Calculated properties

Calculations on PuSi (Fm-3m, #225) with r²SCAN (remark: not the ground state; doubtful) yield a K0 of 45 GPa.
With HSE, we obtain for CeIrAl4Ga2 (P4/mmm, #123) (at 6 GPa) a theoretical energy gap of 0.0 eV.
Calculations on La2NiZnO6 (C2/m, #12) with PBEsol+SOC yield a CBM effective mass of 1.19 m_0.
With HSE06+D3, we obtain for C6I6 (P2_1/c, #14) a shortest center-to-vertex distance in the I coordination polyhedron of 2.088 Å and a maximum first-shell I–neighbour separation r_max of 2.091 Å.
With MACE-MPA-0 (machine-learned potential), we obtain for ZnHfO3 (R-3c, #167) an elastic tensor component C44 of 92.20 GPa, a VRH Poisson's ratio of 0.299, an aggregate compressional wave velocity VP of 6.134 km/s, a transverse wave speed cT in a polycrystalline solid of 3.287 km/s and an elastic-constant Debye temperature TD of 476.5 K.
Calculations on Co2Ni2Cu3 (Imm2, #44) (-1.5% uniaxial strain along [001]) with HSE yield a density of states within about 0.2 eV of the Fermi energy of 0.338 states/eV per atom, a spin polarisation of the electronic states near the Fermi level of -33.60 % and a largest on-site spin moment of 2.204 μB.
With PET-OMat-S+D3(BJ) (machine-learned potential), we obtain for BiOF (R-3m, #166) a cell volume per atom of 15 Å³/atom. As measured, BiOF (P4/nmm) has a volume of 14.57 Å³/atom (diffraction).
With GGA-PBEsol, we obtain for MgReF6 (R-3, #148) (at 10 GPa) a magnetic moment per atom of 0.4 Bohr magnetons per atom.